Computed values

Formula & Symmetry & System & Theory & Remark & Result & lab value \\
\hline
CuAu-ordered Ga$_2$PAs & P-4m2 & - & DFT (PBE) & - & V/N 22 Å3/atom & - \\
trigonal AlB$_3$N$_2$As$_2$ & P3m1 & - & rev-vdW-DF2 & - & E$_f$ -0.1 eV/atom & - \\
cinnabar-type HgSe & P3221 & - & DFT-LDA & - & V/N 24 Å3/atom & HgSe (F-43m): volume = 28.15 Å³/atom (diffraction) \\
rhombohedral Ge$_3$Si & R-3m & +0.5% (0001) biaxial strain & DFT (PBE) & - & V/N 23 Å3/atom & - \\
rhombohedral SnGeBi$_2$Te$_5$ & R3m & - & rev-vdW-DF2 & - & V/N 33 Å3/atom & - \\
monoclinic MoCrO$_5$S & Pm & - & PBE+D3(BJ) & without LO-TO splitting & highest phonon wavenumber at q = 0 (without LO–TO splitting) 1008 1/cm & - \\
GaAlN2 & P3m1 & +1% biaxial strain in the (0001) plane, other dimensions held & GW (G0W0@PBEsol) & - & calculated minimum vertical band gap 4.156 eV & - \\
rhombohedral Na$_2$TaNbO$_6$ & R3 & +2% (0001) biaxial strain & HSE06@PBE & - & calculated E$_{gap}$ 4.4 eV & - \\
CdHgSSe & R3m & - & DFT (PBE) & - & V/N 28 Å3/atom & - \\
trigonal In$_2$GaAs$_2$Sb & P-3m1 & -0.8% (0001) biaxial strain & DFT (PBE) & - & density of states within about 0.2 eV of the Fermi energy 0.487 states/eV per atom; total energy per atom referenced to zero strain 0.567 meV/atom; average in-plane stress (σ$_{xx}$ + σ$_{yy}$)/2 (tensile > 0) -0.535 GPa & - \\
GaS (gallium(II) sulfide) & - & nanosheet, uniaxial strain ε$_{yy}$ = -0.8%, y in-plane and ⊥ shortest lattice vector & revPBE+D3(BJ) & - & lowest optical phonon frequency at Γ (imaginary shown as negative) 66.20 1/cm & - \\
BaSnS2 & P21/c & +3% biaxial strain in the (010) plane, other dimensions held & DFT (PBEsol) & - & calculated minimum vertical band gap 1.770 eV & unstrained BaSnS2 (monoclinic, P21/c): band gap = 2.4 eV \\